D023 ZrAl3 in I4/mmm / rSCAN / volume 17.2 Å³/atom; vs experimental value: volume = 17.34 Å³/atom (diffraction)
Mn2Cu3 in I4/mmm, -1% uniaxial strain along [100] / GGA-PBEsol / volume 12.3 Å³/atom